Calculated properties

Al (space group I4/mmm) by PBE → volume 17.0 Å³ per atom [measured: Al (Fm-3m): volume 16.60 Å³/atom (diffraction)]
gamma titanium aluminide by PBEsol → volume 15.9 Å³ per atom
orthorhombic NbVTa2O10 (space group Amm2, no. 38), at 5 GPa by PBE → volume 15.8 Å³ per atom
Gd2O3 (space group P-4m2) by PBEsol → volume 15.9 Å³ per atom [measured: Gd2O3 (Ia-3): volume 15.70 Å³/atom (diffraction)]
trigonal AgCo (space group P3m1, no. 156), -0.5% biaxial strain in the (0001) plane by SevenNet-l3i5 (machine-learned potential) → volume 14.3 Å³ per atom
GaBNP (space group P3m1) by PET-MAD-S 1.6+D3(BJ) (machine-learned potential) → volume 11.6 Å³ per atom
MoReS2Se2 (space group P3m1) by optB88-vdW → volume 19.4 Å³ per atom
HgZn2SeTe2 (space group P3m1), -2.4% biaxial strain in the (0001) plane by PET-OMat-S (machine-learned potential) → volume 28.9 Å³ per atom